DFT results

| crystal | space group | case | functional | remark | result | measured |
|---|---|---|---|---|---|---|
| intermetallic Co3Ag6Sn2Bi | P3m1, trigonal | - | r2SCAN | - | D(E) averaged from about 0.4 eV below to about 0.4 eV above E_F 0.476 states/eV per atom; degree of spin polarisation around E_F -30.57 %; maximum local spin moment 1.799 μ_B | - |
| vanadium tin platinum sulfide VSn2PtS8 | P2/m, monoclinic | uniaxial [100] strain of -3.6%, laterally clamped | r2SCAN+rVV10 | - | D(E) averaged from about 0.4 eV below to about 0.4 eV above E_F 0.268 states/eV per atom; degree of spin polarisation around E_F 55.57 %; maximum local spin moment 1.252 μ_B; E_strain 12.85 meV atom⁻¹; tension-positive uniaxial stress -5.553 GPa | - |
| Ti2Ta2Ru2Co3Ni3 | R3m, rhombohedral | - | r2SCAN | - | D(E) averaged from about 0.4 eV below to about 0.4 eV above E_F 1.258 states/eV per atom | - |
| strontium silver zinc phosphide Sr3Ag2Zn2P4 | P-3m1, trigonal | (10-10) biaxial strain, ε = +2.4% | LDA | - | D(E) averaged from about 0.4 eV below to about 0.4 eV above E_F 0.102 states/eV per atom | - |
| magnesium cadmium tin selenide Mg3CdSn2Se6 | P4mm, tetragonal | - | r2SCAN | - | D(E) averaged from about 0.4 eV below to about 0.4 eV above E_F 0.075 states/eV per atom | - |
| strontium palladium oxide SrPd4O8 | R-3m, rhombohedral | (0001) biaxial strain, ε = -3% | BEEF-vdW | doubtful: the average over energy may be far from the value at the Fermi level itself, and can even change the other way | D(E) averaged from about 0.4 eV below to about 0.4 eV above E_F 0.886 states/eV per atom | - |
| intermetallic NiCu6Al7 | P2/m, monoclinic | - | LDA | doubtful | D(E) averaged from about 0.4 eV below to about 0.4 eV above E_F 0.244 states/eV per atom | - |
| Fe6Pd5Ni | Immm | - | PBEsol | - | D(E) averaged from about 0.4 eV below to about 0.4 eV above E_F 0.722 states/eV per atom; degree of spin polarisation around E_F -54.67 %; G_VRH 89.73 GPa; Hill Young's modulus E_H 234.0 GPa; maximum local spin moment 2.902 μ_B; Hill-averaged Poisson ratio 0.304 | - |
| hafnium vanadium nitride HfV2N3 | P21/m, monoclinic | with the lattice vectors of HfTi2N3 | r2SCAN | - | D(E) averaged from about 0.4 eV below to about 0.4 eV above E_F 0.454 states/eV per atom | - |
| niobium oxide NbO | I-4m2, tetragonal | - | r2SCAN+SOC | - | D(E) averaged from about 0.4 eV below to about 0.4 eV above E_F 0.623 states/eV per atom | - |
| calcium manganese phosphide CaMn2P2 | I4/mmm, tetragonal | ferromagnetic | PBEsol | - | D(E) averaged from about 0.4 eV below to about 0.4 eV above E_F 0.758 states/eV per atom; degree of spin polarisation around E_F -31.05 %; maximum local spin moment 1.063 μ_B | CaMn2P2 (P-3m1): ordered moment = 4.2 μB (single crystal, for Mn, 6 K, single-crystal neutron diffraction) |
| Ti2NbMoSe8 | Cm | - | r2SCAN+rVV10 | - | D(E) averaged from about 0.4 eV below to about 0.4 eV above E_F 0.455 states/eV per atom; degree of spin polarisation around E_F 18.28 %; maximum local spin moment 0.455 μ_B | - |
| BaVO3 | P-3m1 | - | HSE06 | - | D(E) averaged from about 0.4 eV below to about 0.4 eV above E_F 0.204 states/eV per atom | - |
| Ge5Si5C4 | R3m, rhombohedral | - | r2SCAN | - | D(E) averaged from about 0.4 eV below to about 0.4 eV above E_F 0.145 states/eV per atom | - |
| Al3Mo13 | Amm2 | - | r2SCAN | - | D(E) averaged from about 0.4 eV below to about 0.4 eV above E_F 0.627 states/eV per atom | - |
| intermetallic Ta3WCo8 | R3m, rhombohedral | spin polarisation off | HSE06 | - | D(E) averaged from about 0.4 eV below to about 0.4 eV above E_F 0.726 states/eV per atom | - |
| intermetallic MnGa2Al6 | P-6, hexagonal | - | HISS | - | D(E) averaged from about 0.4 eV below to about 0.4 eV above E_F 0.175 states/eV per atom | - |
| VW3Se7Te | P3m1 | - | PBEsol+SOC | - | D(E) averaged from about 0.4 eV below to about 0.4 eV above E_F 0.224 states/eV per atom; maximum local spin moment 0.754 μ_B; largest magnitude of the atomic orbital moment μ_L 0.012 μ_B | - |
| chromium iron cobalt boride Cr6FeCoB4 | Amm2, orthorhombic | +1.6% biaxial strain in (001), no Poisson relaxation | N12 | - | D(E) averaged from about 0.4 eV below to about 0.4 eV above E_F 0.850 states/eV per atom | - |
| NaV2S2O | P4/mmm | - | r2SCAN+D3(BJ)-ATM | - | D(E) averaged from about 0.4 eV below to about 0.4 eV above E_F 0.275 states/eV per atom; maximum local spin moment 1.667 μ_B | - |
| tungsten selenide W3Se4 | P63/m, hexagonal | - | PBEsol | doubtful: the average over energy may be far from the value at the Fermi level itself, and can even change the other way | D(E) averaged from about 0.4 eV below to about 0.4 eV above E_F 0.545 states/eV per atom | - |
| FeSi5 | I4/mcm | on the lattice of FeGa5 | LDA | - | D(E) averaged from about 0.4 eV below to about 0.4 eV above E_F 0.487 states/eV per atom; degree of spin polarisation around E_F 14.47 %; maximum local spin moment 1.704 μ_B | - |
| titanium zirconium nitride TiZrN2 | C2/m, monoclinic | +0.8% axial strain in the [010] direction | r2SCAN | - | D(E) averaged from about 0.4 eV below to about 0.4 eV above E_F 0.388 states/eV per atom; E_strain 0.788 meV atom⁻¹; tension-positive uniaxial stress 3.018 GPa | - |
| Ag3AuSb4Te4 | P1, triclinic | ordered Cm structure | mBEEF | - | D(E) averaged from about 0.4 eV below to about 0.4 eV above E_F 0.290 states/eV per atom | - |